| compound | symmetry | system | method | remark | result | observed |
|---|---|---|---|---|---|---|
| HfF2I2 | #65 | uniaxial [100] strain of +1.6%, laterally clamped | PBE+D3(BJ) | doubtful | ΔE vs. the undeformed cell 2.960 meV atom⁻¹ | - |
| CuIn | R-3m | at 20 GPa | DFT (LDA) | - | near-Fermi-level density of states (DOS, window half-width ≈ 0.2 eV) 0.320 states/eV per atom; average Fermi velocity 11.73 10⁵ m/s | - |
| HfPdS4 | P2/m | - | rVV10 | - | V/N 20.9 Å³ per atom | - |
| In2O3 | #60 | - | DFT (r2SCAN) | - | unit-cell edge length a 7.991 angstrom; unit cell dimension b 5.527 angstrom; unit-cell parameter c 5.622 angstrom; crystallographic density D_x 7.427 g/cc; average nearest-neighbour interatomic distance 2.146 angstrom; minimum first-shell coordination distance d_min of In 2.139 angstrom | a = 7.929, b = 5.482, c = 5.59 Å (powder, on the paper's own axes); In2O3 (D5_3, Ia-3): density 7.179 g/cm³ |
| Fe2SSe | - | two-dimensional crystal, ε = +3% along the shortest lattice translation, zero transverse strain | DFT (PBEsol) | - | ΔE vs. the undeformed cell 6.547 meV atom⁻¹; uniaxial stress (tension positive) 2.372 N/m | - |
| AlNbC2 | #166 | - | SCAN | - | near-Fermi-level density of states (DOS, window half-width ≈ 0.2 eV) 0.150 states/eV per atom; average Fermi velocity 7.322 10⁵ m/s | - |
| PaN | Fm-3m | - | revTPSS | - | near-Fermi-level density of states (DOS, window half-width ≈ 0.2 eV) 0.590 states/eV per atom | - |
| BiInCr2O6 | R3 | - | PBE+U | - | unit-cell edge length a 5.469 angstrom; unit-cell parameter c 13.95 angstrom | - |
| pyrochlore Cd2Ta2O7 | - | - | DFT (PBE) | - | calculated band gap 2.04 eV | band gap 3.35 eV |
| InGaSe2 | #6 | - | r2SCAN+D3(BJ) | - | calculated smallest direct gap 0.855 eV | - |
| K2SnCl6 | P21/c | - | DFT (PBEsol) | - | energy per atom referenced to the Fm-3m structure -9.32 meV atom⁻¹ | - |
| SiGe | #160 | - | GFN1-xTB (tight binding) | - | V/N 23.1 Å³ per atom | - |